Computed values

| compound | space group | system | experiment | method | remark | result |
|---|---|---|---|---|---|---|
| Hf2Ni8AgHg | P-4m2, no. 115 | 1 + 1 superlattice | - | HSE06 | - | energy of formation -0.25 eV/atom |
| delafossite CuAlO2 | R-3m | - | - | M11 | - | calculated band gap 9.69 eV |
| Mo2NiPt | Pmm2, no. 25 | 1 + 1 superlattice | - | PBEsol | - | energy of formation -0.19 eV/atom |
| Ni3GaTe2 | - | sheet | - | HSE06+D3(BJ) | - | work function 4.49 eV |
| Mg2SnGeO6 | Amm2 | 2 + 2 superlattice | - | HSE06 | doubtful: the result may have an error that comes from the set-up or the analysis | onset of strong absorption (10 per μm) 5.381 eV |
| HfZrCSe | P-6m2 | - | - | PBEsol | - | volume 15.7 Å³/atom |
| CaMgGeSiN4 | I-4, no. 82 | 1 + 1 superlattice | - | PET-OMat-S (machine-learned potential) | - | shear modulus (Hill average) 65.93 GPa; Young's modulus (Hill average) 168.4 GPa; elastic constant C11 288.0 GPa; elastic constant C12 71.93 GPa; elastic constant C13 110.6 GPa; elastic constant C33 110.4 GPa |
| B2 RhGa | - | - | volume = 13.55 Å³/atom (diffraction) | PBEsol | - | volume 13.4 Å³/atom |
| Cu2CdGeS4 | I-42m | - | Cu2CdGeS4 (Pmn21): volume = 19.85 Å³/atom (diffraction) | r2SCAN | - | volume 19.8 Å³/atom |
| Lu4Sb2BiAs | R-3m, no. 166 | 1 + 1 superlattice | - | PBEsol | - | volume 26.1 Å³/atom |
| ordered Sn0.5Ge0.5S | Pmc21, no. 26 | 3 + 3 superlattice | - | HSE06 | - | calculated band gap 1.55 eV |
| Lu3InC | Pm-3m, no. 221 | - | - | PBEsol | doubtful: the average over energy may be far from the value at the Fermi level itself, and can even change the other way | density of states within about 0.4 eV of the Fermi level 0.286 states/eV per atom |